{"formula": "NiCo₅Fe₂", "sg": "P4/mmm, #123", "case": "+2% uniaxial strain along [001]", "xc": "MS2", "net magnetization [Bohr magnetons per atom]": 1.83}
{"formula": "ZnHgCdTe₃", "sg": "P3m1, #156", "xc": "PET-OMAD-S (machine-learned potential)", "remark": "without LO-TO splitting", "highest-frequency Γ mode without LO–TO splitting [cm⁻¹]": 179}
{"formula": "ordered Si₀.₅Ge₀.₂₅Sn₀.₂₅", "sg": "P4̄m2, #115", "case": "-3% uniaxial strain along [001]", "xc": "r2SCAN meta-GGA", "average transverse strain [%]": 0.906}
{"formula": "Zn₆SSe₅", "sg": "Cm, #8", "xc": "Stillinger-Weber (force field)", "shear modulus (VRH average) [GPa]": 29.74, "Young's modulus E in the Hill approximation [GPa]": 78.17, "isotropic Poisson ratio (VRH)": 0.314, "speed of sound (longitudinal, polycrystalline) [km/s]": 4.647, "polycrystalline transverse sound velocity [km/s]": 2.419, "elastic-constant Debye temperature TD [K]": 286.3}
{"formula": "beta-copper(II) selenide", "case": "+2.25% uniaxial strain along [001], other dimensions held", "xc": "r2SCAN meta-GGA", "calculated band gap [eV]": 0.00}
{"formula": "SnMg₁₄Li", "sg": "Amm2, #38", "xc": "LAK", "remark": "doubtful: it includes the strain energy of another functional's geometry", "formation energy [eV atom⁻¹]": -0.02}
{"formula": "SnGe₁₀Si", "sg": "Pm, #6", "case": "+0.75% shear strain between [001] and [010]", "xc": "GFN1-xTB (tight binding)", "calculated band gap [eV]": 0.00}
{"formula": "WS2", "sg": "P63/mmc", "case": "+1% biaxial strain in the (0001) plane", "xc": "PBE+D3(BJ)", "lowest optical phonon frequency at Γ (imaginary shown as negative) [cm⁻¹]": 29.56, "average high-frequency dielectric constant": 11.71, "directionally averaged long-wavelength refractive index": 3.422, "experimental value": "unstrained WS2 (3R, R3m): electronic permittivity = 6.8 (along c, from reflectance at 0.83 um, at liquid-nitrogen temperature); unstrained WS2 (P63/mmc): refractive index = 3.75 (at 1550 nm, in the basal plane, spectroscopic ellipsometry)"}
{"formula": "MnV₂O₆ (manganese metavanadate)", "sg": "C2/c, #15", "xc": "PBE+U", "max. atomic spin moment ms [μ_B]": 4.570}
{"formula": "Ru₂MoZrN₂", "sg": "P4mm, #99", "xc": "MACE-MPA-0 (machine-learned potential)", "formation energy [eV atom⁻¹]": 0.18}
{"formula": "ordered W₀.₅Mo₀.₅Se₂", "sg": "P6̄m2, #187", "xc": "r²SCAN+D3(BJ)-ATM", "calculated minimum vertical band gap [eV]": 1.346, "experimental value": "W0.5Mo0.5Se2 (alloy, P63/mmc): smallest direct gap = 1.6 eV (80 K, reflectance)"}
{"formula": "ScLiCs₂Cl₆", "sg": "R3̄m, #166", "xc": "mBJ", "hole effective mass (harmonic mean over directions) [m_0]": 2.286}